DFT-r2SCAN run on Sr5AuBi3 (P63/mcm) finished: volume = 35.2 Å³/atom
DFT-HSE06 run on C2MgN4Zn (C2/m) finished: volume = 10.8 Å³/atom
DFT-r2SCAN run on C3LaW2Y (Cm) finished: volume = 15.9 Å³/atom
r2SCAN+D4 run on HgTe (Pm-3m) finished: volume = 26.7 Å³/atom; vs experimental value: HgTe (F-43m): volume 33.70 Å³/atom (diffraction)
r2SCAN+U run on LiO2V (C2/m) finished: volume = 8.9 Å³/atom
r2SCAN+rVV10 run on U2O3Cl4 (C2/m) finished: volume = 22.7 Å³/atom
DFT-HSE06 run on Na2S2Zn (Ibam) finished: volume = 21.3 Å³/atom
DFT-r2SCAN run on C3Mn4N6O (C2) finished: volume = 11.3 Å³/atom
PBE+U run on CrPu2VO6 (P21/c) finished: volume = 11.8 Å³/atom
r2SCAN+rVV10 run on alpha-quartz germanium(IV) oxide (P3121) finished: volume = 13.2 Å³/atom; vs experimental value: volume 13.54 Å³/atom (298 K, diffraction)
DFT-r2SCAN run on chalcopyrite AgTe2Tl finished: volume = 35.3 Å³/atom; vs experimental value: AgTe2Tl (I-4m2): volume 29.23 Å³/atom (diffraction)
DFT-r2SCAN run on barium zinc fluoride (Cmc21) finished: volume = 14.8 Å³/atom; vs experimental value: volume 14.72 Å³/atom (113 K, diffraction)
r2SCAN+rVV10 run on AlCdSbTe (R3m) finished: volume = 31.6 Å³/atom
r2SCAN+U+rVV10 run on F8MnSb (C2/m) finished: volume = 12.3 Å³/atom
r2SCAN+rVV10 run on ordered InSb0.25As0.75 (Pmn21) finished: volume = 29.7 Å³/atom
r2SCANh run on LiLuMo2O8 (P2) finished: volume = 11.9 Å³/atom
DFT-PBE run on K5Mn6Sb6 (Cmm2) finished: volume = 30.1 Å³/atom
DFT-PBE run on Pd4Tm3Zn4 (Immm) finished: volume = 18.8 Å³/atom
DFT-r2SCAN run on antiperovskite CCo3Mg finished: volume = 10.7 Å³/atom
DFT-PBE run on nickel(IV) oxide (Pnnm) finished: volume = 8.9 Å³/atom
DFT-r2SCAN run on CsKMn2N4 (F-43m) finished: volume = 15.8 Å³/atom
r2SCAN+U run on CuF6FeLi (P2) finished: volume = 10.7 Å³/atom
DFT-r2SCAN run on Ni5CuSiAs2 (Amm2) finished: volume = 12.1 Å³/atom
DFT-r2SCAN run on AlAuLa (P63/mmc) finished: volume = 24.1 Å³/atom